DFT results

| Compound | Symmetry | System | Method | Remark | Result | experiment |
|---|---|---|---|---|---|---|
| Y4BSeS2 | Cmmm | - | GGA-PBEsol | - | density of states within about 0.4 eV of the Fermi level 0.297 states/eV per atom; shear modulus (Hill average) 61.06 GPa; Young's modulus (Hill average) 149.7 GPa; highest zone-centre vibration of the computed cell 450.9 cm⁻¹; energy of mixing from Y4BSe3 and Y4BS3 in the Cmmm structure -20.25 meV/atom; Poisson's ratio (Hill average) 0.226 | - |
| TiRh2Al | I4/mmm | neutral point defect Vac_Rh, 32 atoms per supercell | HSE | - | density of states within about 0.4 eV of the Fermi level 0.239 states/eV per atom | - |
| Ti2NbSn | P42/mmc | point defect Hf_Nb, substituted fraction x = 1/8 | r²SCAN | - | density of states within about 0.4 eV of the Fermi level 1.302 states/eV per atom | - |
| AlB2-type CrB2 | P6/mmm | - | HSE | - | density of states within about 0.4 eV of the Fermi level 0.175 states/eV per atom; spin polarisation near the Fermi level 14.39 %; largest spin moment on one atom 2.470 μB | ordered moment 0.5 μB (hexagonal C32 (AlB2-type), single crystal, for Cr, neutron scattering) |
| Ag4Al7 | C2/m | - | HSE12s | - | density of states within about 0.4 eV of the Fermi level 0.272 states/eV per atom | - |
| TaNb | Fd-3m | Ti substituting for Nb, 1 in 16 | r²SCAN | - | density of states within about 0.4 eV of the Fermi level 1.363 states/eV per atom | - |
| MgFe2 | Fd-3m | neutral point defect Vac_Mg, 24 atoms per supercell | r²SCAN | - | density of states within about 0.4 eV of the Fermi level 0.755 states/eV per atom; spin polarisation near the Fermi level -55.60 %; net spin moment of the cell 41.57 μB; largest spin moment on one atom 2.803 μB | - |
| L10 CoPt | - | point defect Al_Co, substituted fraction x = 1/16 | HSE | doubtful: the cell isn't fully relaxed | density of states within about 0.4 eV of the Fermi level 0.270 states/eV per atom; spin polarisation near the Fermi level -30.14 %; net spin moment of the cell 39.13 μB; largest spin moment on one atom 2.506 μB | - |
| Hf2Pt8AlNi5 | P1 | two widely spaced dopants | GGA-PBEsol | - | density of states within about 0.4 eV of the Fermi level 1.005 states/eV per atom; spin polarisation near the Fermi level -9.14 %; largest spin moment on one atom 0.277 μB | - |
| Au2Sn3 | P63/mmc | - | WC | doubtful | density of states within about 0.4 eV of the Fermi level 0.395 states/eV per atom | - |
| ScZr2Zn3 | P4/mmm | - | HISS | - | density of states within about 0.4 eV of the Fermi level 0.485 states/eV per atom | - |
| BaRh6Ge4 | P-6m2 | neutral point defect N_i, 33 atoms per supercell | HSE | - | density of states within about 0.4 eV of the Fermi level 0.279 states/eV per atom | - |
| TiCuAl | I4mm | point defect Ag_Cu, substituted fraction x = 1/9 | r2SCAN+rVV10 | - | density of states within about 0.4 eV of the Fermi level 0.642 states/eV per atom | - |
| Ti2CrCN2 | I4mm | neutral point defect N_i, 30 atoms per supercell | HSE | not the ground state | density of states within about 0.4 eV of the Fermi level 0.139 states/eV per atom; spin polarisation near the Fermi level -53.20 %; net spin moment of the cell 12.42 μB; largest spin moment on one atom 2.469 μB | - |
| Mg2Pt3Pd8 | P-1 | neutral Mg vacancy, 26-atom cell | GGA-PBEsol | - | density of states within about 0.4 eV of the Fermi level 1.189 states/eV per atom | - |
| RbAmCO5 | P63/mmc | - | GGA-PBEsol | doubtful | density of states within about 0.4 eV of the Fermi level 0.438 states/eV per atom; spin polarisation near the Fermi level 100 % | - |
| Ti4O5 | I4/m | Se substituting for O (5-fold site), 1 in 20 | r2SCAN+D3(BJ) | - | density of states within about 0.4 eV of the Fermi level 0.459 states/eV per atom | - |
| InSnSb | P3m1 | - | HSE | - | density of states within about 0.4 eV of the Fermi level 0.321 states/eV per atom | - |
| Rh2NiZn4 | I4/mmm | point defect Au_Zn, substituted fraction x = 1/16 | GGA-PBEsol | - | density of states within about 0.4 eV of the Fermi level 0.332 states/eV per atom | - |
| Ca2CuO3 | Immm | point defect Al_Cu, substituted fraction x = 1/5 | GGA-PBEsol | - | density of states within about 0.4 eV of the Fermi level 0.154 states/eV per atom | - |
| beta-Ti3Au | - | point defect Mo_Au, with 12.5% molybdenum | optB86b-vdW | - | density of states within about 0.4 eV of the Fermi level 1.254 states/eV per atom | - |
| awaruite (Ni3Fe) | - | point defect Zn_Fe, substituted fraction x = 1/8 | r²SCAN | - | density of states within about 0.4 eV of the Fermi level 0.564 states/eV per atom; spin polarisation near the Fermi level -52.18 %; net spin moment of the cell 38.18 μB; largest spin moment on one atom 3.203 μB | - |
| AsP | P21/m | point defect Si_As, substituted fraction x = 1/16 | rVV10 | - | density of states within about 0.4 eV of the Fermi level 0.156 states/eV per atom | - |
| B2 YIn | - | - | r²SCAN | - | density of states within about 0.4 eV of the Fermi level 0.535 states/eV per atom | - |
| φ-AgIn2 | I4/mcm | Ti substituting for In, 1 in 16 | r²SCAN | - | density of states within about 0.4 eV of the Fermi level 0.439 states/eV per atom; spin polarisation near the Fermi level 11.57 %; net spin moment of the cell 1.735 μB; largest spin moment on one atom 1.506 μB | - |
| HfNb2AlC2 | P63/mmc | neutral Hf vacancy, 48-atom cell | GGA-PBEsol | - | density of states within about 0.4 eV of the Fermi level 0.299 states/eV per atom | - |
| NbWPd2Si2 | P21/m | - | vdW-DF-cx | - | density of states within about 0.4 eV of the Fermi level 0.479 states/eV per atom | - |
| AuCu2GaTe4 | Amm2 | - | r2SCAN+SOC | - | density of states within about 0.4 eV of the Fermi level 0.425 states/eV per atom | - |
| TaRh | P21/m | - | SOGGA | - | density of states within about 0.4 eV of the Fermi level 0.728 states/eV per atom | - |
| MnGa4 | R-3m | Cu substituting for Ga, 1 in 24 | optPBE-vdW | - | density of states within about 0.4 eV of the Fermi level 0.365 states/eV per atom; net spin moment of the cell 0.000 μB; largest spin moment on one atom 0.844 μB | - |
| ScTiIr | P31m | neutral point defect Vac_Ir (9-fold site), 27 atoms per supercell | MVS | - | density of states within about 0.4 eV of the Fermi level 0.925 states/eV per atom | - |
| MgPd5Zn2 | I4/mmm | neutral point defect Vac_Pd (13-fold site), 32 atoms per supercell | HSE12s | - | density of states within about 0.4 eV of the Fermi level 0.185 states/eV per atom | - |